formula & symmetry & system & experimental value & theory & remark & top zone-centre optical mode [cm^-1] \\
\hline
YSc2In3S6 & C2/m & on the lattice of YSc2In3Se6 & - & PBEsol & without LO-TO splitting & 261 \\
Cu2ZnPbSe4 & I-4 & at 6 GPa & - & r2SCAN & without LO-TO splitting & 239 \\
ScLaNa$_2$SeS$_3$ & No. 6 & +2% biaxial strain in (010), no Poisson relaxation & - & PBEsol & without LO-TO splitting & 265 \\
BeMgSn2P4 & I-42m & - & - & rVV10 & without LO-TO splitting & 513 \\
Pd$_2$ReTi$_3$ & No. 123 & - & - & PBEsol & without LO-TO splitting & 305 \\
CdZn$_3$S$_4$ & No. 38 & - & - & r2SCAN & without LO-TO splitting & 350 \\
K$_2$RbAgOI$_2$ & No. 107 & - & - & LDA & without LO-TO splitting & 498 \\
Tl$_4$NaBr$_3$I$_2$ & No. 12 & - & - & PBEsol & without LO-TO splitting & 179 \\
MgZnTe2 & R3m & - & - & PBEsol & without LO-TO splitting & 266 \\
SnSi$_2$Ge$_3$ & No. 8 & - & - & GFN1-xTB (tight binding) & without LO-TO splitting & 406 \\
Sn$_2$InNi$_3$ & No. 191 & biaxial ε$_∥$ = +1.5%, (0001) plane & - & r2SCAN & without LO-TO splitting & 248 \\
Na2SiSeO6 & R3 & +2.25% biaxial strain in the (11-20) plane & - & r2SCAN & without LO-TO splitting & 772 \\
Ge$_3$Si$_2$C$_3$ & No. 42 & - & - & LDA & without LO-TO splitting & 739 \\
Sn$_4$SiGe$_5$ & No. 44 & - & - & PBEsol & without LO-TO splitting & 344 \\
SnAl$_2$ZnSb$_4$ & No. 121 & - & - & HSE06 & without LO-TO splitting & 323 \\
YHfB$_4$ & No. 47 & - & - & LDA & without LO-TO splitting & 820 \\
In$_2$CdSiN$_4$ & No. 121 & - & - & PBEsol & without LO-TO splitting & 771 \\
MgS$_2$ & No. 205 & biaxial ε$_∥$ = +1%, (001) plane & - & r2SCAN & without LO-TO splitting & 497 \\
CuSr$_2$O$_3$ & No. 71 & biaxial ε$_∥$ = -2%, (010) plane & - & r2SCAN & without LO-TO splitting & 530 \\
Cs2NaLiSe2 & P-4m2 & - & - & WC & without LO-TO splitting & 299 \\
YAsTe & No. 129 & pressure: 4.5 GPa & - & HSE06 & without LO-TO splitting & 205 \\
ZnCd$_2$MgO$_4$ & No. 160 & under +1.8% shear between [0001] and [11$\bar{2}$0] & - & r2SCAN & without LO-TO splitting & 612 \\
PdPtHfSc & No. 216 & - & - & SevenNet-l3i5 (machine-learned potential) & without LO-TO splitting & 181 \\
antiperovskite Sc3InN & Pm-3m & - & - & PBEsol & without LO-TO splitting & 489 \\
Al3InAs4 & P-43m & at 6 GPa & - & r2SCAN & without LO-TO splitting & 398 \\
AgRb$_5$O$_2$Te & No. 123 & - & - & HSE06 & without LO-TO splitting & 516 \\
CrB-type VB & No. 63 & biaxial ε$_∥$ = +2.4%, (100) plane & - & vdW-DF3-opt2 & without LO-TO splitting & 718 \\
GaAl2PAs2 & P3m1 & at 2 GPa & - & r2SCAN & without LO-TO splitting & 440 \\
CuGe$_2$Bi$_3$ & No. 44 & - & - & PET-MAD-S 1.6 (machine-learned potential) & without LO-TO splitting & 198 \\
NiPtS$_4$ & No. 12 & - & - & optB88-vdW & without LO-TO splitting & 355 \\
Ti & P6/mmm & -0.75% uniaxial strain along [0001] & - & r2SCAN & without LO-TO splitting & 237 \\
LuPO4 & P4/nbm & - & LuPO4 (I41/amd): highest zone-centre phonon = 1067 cm⁻¹ (295 K, micro-Raman) & PBEsol & without LO-TO splitting & 980 \\